| Crystal | Symmetry | Case | experimental value | Theory | Remark | net magnetization [μB/atom] |
|---|---|---|---|---|---|---|
| monoclinic CsFeGe$_{3}$O$_{8}$ | C2, No. 5 | - | - | r²SCAN | - | 0.00 |
| rhombohedral Cr$_{3}$MnSi$_{4}$ | R3, No. 146 | -1.6% (0001) biaxial strain | - | LDA | doubtful | 0.06 |
| monoclinic ordered K$_{0.5}$Na$_{0.5}$CrSe$_{2}$ | C2/m, No. 12 | alternating spin-up and spin-down (010) planes | - | optB86b-vdW+U | - | 0.00 |
| NdCoB2 | Pmn21 | - | - | PBE | - | 0.88 |
| hexagonal MnSe | P6$_{3}$/mmc, No. 194 | - | - | PBE | not the ground state | 1.60 |
| tetragonal MnPt$_{3}$ | P4/mmm, No. 123 | - | MnPt3 (Cu3Au type, Pm-3m): saturation moment per atom = 1.01 μB (0 K, ordered state) | PBE | not the ground state | 0.00 |
| tetragonal MnFePd$_{2}$ | P4/mmm, No. 123 | at the lattice parameters of MnFeNi$_{2}$ | - | PBEsol | - | 1.28 |
| orthorhombic CrFePtPd | Pmm2, No. 25 | at the lattice parameters of CrFePtNi | - | rSCAN | - | 0.00 |
| hexagonal ReSeTe | P$\bar{6}$m2, No. 187 | - | - | PBE | - | 0.11 |
| hexagonal Cs$_{2}$Co$_{3}$N$_{2}$S | P6/mmm, No. 191 | - | - | LDA | - | 0.38 |
| tetragonal PaCl$_{4}$ | I4$_{1}$/amd, No. 141 | - | - | PBEsol | - | 0.20 |
| Cr10BSi6 | P-31m | - | - | PBE | - | 0.35 |
| TiMnPb2Si2 | C2/m | - | - | PBEsol | - | 0.56 |
| tetragonal PtMnO$_{2}$ | P4/mmm, No. 123 | at the lattice parameters of PdMnO$_{2}$ | - | PBE | - | 0.00 |
| CrFeSb2 | P-3m1 | - | - | PBEsol | - | 0.63 |
| B20 MnSi | - | - | saturation moment per atom = 0.2 μB (cubic B20, single crystal, SQUID magnetometry) | AM05 | - | 0.44 |
| tetragonal MnS | I$\bar{4}$m2, No. 119 | biaxially strained by +2% in the (001) plane, cell otherwise fixed | - | r2SCAN+rVV10 | - | 0.00 |
| cubic Sc$_{3}$TiN$_{4}$ | Pm$\bar{3}$m, No. 221 | at the lattice parameters of YSc$_{3}$N$_{4}$ | - | PBE | - | 0.00 |
| cubic Ni$_{16}$Cd$_{6}$Ge$_{7}$ | Fm$\bar{3}$m, No. 225 | - | - | PBE | - | 0.00 |
| BaMnO3 | P63mc | - | - | SCAN | - | 0.60 |
| tetragonal ordered MnS$_{0.5}$Se$_{0.5}$ | P4mm, No. 99 | - | - | PBE+D3(BJ) | - | 0.68 |
| orthorhombic Mn$_{2}$SnS$_{4}$ | Cmmm, No. 65 | - | - | r²SCAN | - | 0.00 |
| tetragonal FeNbO$_{4}$ | I$\bar{4}$m2, No. 119 | - | - | PBEsol | not the ground state | 0.81 |
| orthorhombic Fe$_{2}$NF$_{2}$Cl | Pmmm, No. 47 | - | - | PBEsol | not the ground state | 0.70 |